Simulation summary

| Crystal | Space group | System | Functional | Remark | Result | expt. |
|---|---|---|---|---|---|---|
| HfSnSi2O8 | I-4m2 | -2.4% biaxial strain in the (001) plane | PBEsol | - | energy relative to the unstrained cell 15.47 meV/atom; mean in-plane stress, positive in tension -9.896 GPa | - |
| InB<sub>5</sub>P<sub>6</sub> | Amm2 | - | GFN1-xTB (tight binding) | - | volume 17.6 Å³ per atom | - |
| CuAu-ordered GaAlAs<sub>2</sub> | P-4m2 | - | PBE | doubtful | mean electronic relative permittivity 12.11; long-wavelength refractive index (mean over directions) 3.479 | - |
| VMo<sub>2</sub>S<sub>3</sub>Se<sub>3</sub> | P3m1 | lattice parameters set to NbMo<sub>2</sub>S<sub>3</sub>Se<sub>3</sub> values | optB88-vdW | - | net magnetic moment 0.09 μB per atom | - |
| ZnSe | - | under biaxial strain of +2% in the (001) plane | HSE06@PBE | - | calculated smallest direct gap 2.186 eV | unstrained ZnSe (cubic, F-43m): band gap = 2.8 eV |
| AgInSi | I4mm | - | PET-OMat-S (machine-learned potential) | - | formation energy 0.29 eV per atom | - |
| beta-Si<sub>3</sub>N<sub>4</sub> | P6<sub>3</sub>/m | - | HSEsol | - | calculated band gap 5.61 eV | Si3N4 (amorphous): band gap = 5.0 eV (stoichiometric) |
| ZrC | P-6m2 | - | HSE03 | - | calculated band gap 0.00 eV | - |
| ScBN<sub>2</sub> | P-6m2 | - | rVV10 | doubtful | lattice constant c 6.733 Å | - |
| Zn<sub>2</sub>Ge<sub>3</sub>Pb<sub>3</sub>O<sub>8</sub> | P4mm | - | rev-vdW-DF2 | doubtful: the gap is so narrow that the bands may be inverted | hole mass (harmonic mean over directions) 0.805 m_e | - |
| BN | P-6m2 | under biaxial strain of -0.8% in the (0001) plane | LDA | - | calculated band gap 4.20 eV | unstrained BN (P-6m2): optical gap = 6.04 eV (deep-UV cryogenic micro-photoluminescence of the exciton) |
| HfTiSi<sub>4</sub> | Amm2 | +2.4% strain applied along the [100] axis | PET-OMat-S (machine-learned potential) | - | volume 15.5 Å³ per atom | - |